Computed values

formula; space group; case; theory; result; measured
Ba4Ta2O9; P63/m; -2.4% uniaxial strain along [1-100]; DFT-HSE06; calculated electronic band gap 5.5 eV; -
wurtzite ZnO; P6_3mc; +1.5% [11-20]/[1-100] shear strain; DFT-HSE06; me* 0.24 m_0; unstrained ZnO (wurtzite, P63mc): electron mass 0.27 m_e
monoclinic Sn2ZrS2Se4; Cm; at 1 GPa; PET-OMat-S+D3(BJ) (machine-learned potential); mean atomic volume 24 Å³/atom; -
orthorhombic ZnMg3CsPAs2; Pmm2; -; DFT-PBEsol; me* 0.28 m_0; -
tetragonal cobalt palladium silicide CoPdSi; P4/nmm; -; MACE-MPA-0 (machine-learned potential); K0 164 GPa; -
orthorhombic europium mercury tin selenide EuHgSnSe4; Ama2; -; PBE+U; "unit cell dimension a 11.12 Å; lattice parameter b 11.13 Å; c 6.894 Å"; -
SrGe2Te3; P-3m1; -; OFR2; ΔHf -0.6 eV per atom; -
cubic calcium zinc germanide Ca2ZnGe; Fm-3m; -; DFT-PBEsol; "density 3.917 g/cm³; average nearest-neighbor distance 3.108 Å; unit cell dimension a 7.179 Å; mean bond length between the Ge site and its 8 nearest neighbours 3.108 Å"; -
Ge2Sn3ZnO6; P4mm; at 1 GPa; rVV10; hole effective mass (harmonic mean over directions) 1.340 m_0; -
tetragonal lead tungsten oxide PbWO4; I4_1/amd; -; vdW-DF2; "hole effective mass (harmonic mean over directions) 0.924 m_0; GH 15.14 GPa; Young's modulus E in the Hill approximation 42.02 GPa; elastic constant C11 107.7 GPa; elastic constant C12 26.61 GPa"; -
C10H4F3NO2S; P21/c; -; rVV10; mean atomic volume 11 Å³/atom; volume 11.35 Å³/atom (120 K, diffraction)
EuCu2Al; R-3m; -; HSE12s; magnetic moment 1.8 μB per atom; -
orthorhombic manganese boride MnB4; Immm; biaxial ε∥ = +1.2%, (100) plane; PBEsol+DMFT; calculated electronic band gap 0.0 eV; -
cubic lithium oxide LiO2; Fm-3m; -; DFT-HSE06; calculated electronic band gap 0.0 eV; -
tetragonal Nb-Mo-Al compound Nb2MoAl; P4/mmm; -; DFT-PBEsol; "DOS within ~0.4 eV of EF 0.749 states/eV per atom; total-energy difference E − E(ordered Fm-3m) -78.26 meV atom⁻¹"; -
cubic SiSe2; Fd-3m; -; AM05; DOS within ~0.2 eV of EF 0.913 states/eV per atom; -
Pb3Be3S2Se4; Cm; -; DFT-HSE06; "calculated lowest direct band-gap energy E_dir 2.036 eV; median optical excitation energy 5.217 eV"; -
monoclinic C6H8N8O8; C2/m; -; r2SCAN+D3(BJ); hole effective mass (harmonic mean over directions) 1.276 m_0; -
tetragonal Ta4CO2N; P4/mmm; -; DFT-r2SCAN; "density 14.05 g/cm³; average nearest-neighbor distance 2.163 Å; unit cell dimension a 2.969 Å; c 20.96 Å; mean bond length between the Ta site and its 6 nearest neighbours 2.314 Å"; -
tetragonal copper indium tin antimonide Cu4InSn2Sb; I4/mmm; -; DFT-HSE06; DOS within ~0.2 eV of EF 0.438 states/eV per atom; -
trigonal niobium carbide Nb2C; P-3m1; +3.6% [1-100]/[11-20] shear strain; HSEsol; "DOS within ~0.2 eV of EF 0.218 states/eV per atom; average Fermi velocity 3.699 10⁵ m/s; strain-induced change in total energy 7.616 meV atom⁻¹; shear stress component 5.233 GPa"; -
trigonal HfSnS3Te; P3m1; -; r2SCAN+rVV10; ΔHf -1.0 eV per atom; -
HfVO4; I41md; -; MACE-MPA-0 (machine-learned potential); "elastic constant C44 86.82 GPa; Poisson's ratio (Voigt–Reuss–Hill average) 0.306; longitudinal sound speed in the polycrystalline material 6.721 km/s; transverse elastic wave velocity in the polycrystal 3.555 km/s; Debye temperature (elastic) 522.6 K"; -
monoclinic barium indium bismuth phosphide Ba2InBiP; P2_1/m; at 0.5 GPa; DFT-PBEsol; mean atomic volume 35 Å³/atom; -